Calculated properties

Crystal, Symmetry, Method, Average volume per atom [A^3/atom], experimental value
PbCuF6, "P-1, No. 2", DFT (PBE), 15.7, -
CsLa3O4F2, P-3m1, HSE06 hybrid DFT, 18.7, -
Cs2LiAlF6, "P-3m1, No. 164", HSE06 hybrid DFT, 17.1, -
MnIr3Pt2Cu2, "P4mm, No. 99", r2SCAN meta-GGA, 13.8, -
ThRh6SnAs3, "P-6m2, No. 187", r2SCAN meta-GGA, 16.6, -
LuAcWO6, P21/m, r2SCAN meta-GGA, 15.1, -
LiBeN, "P21/c, No. 14", HSE06 hybrid DFT, 8.3, volume 8.58 Å³/atom (diffraction)
Zn2Al3F13, "R-3m, No. 166", DFT (PBE), 21.6, -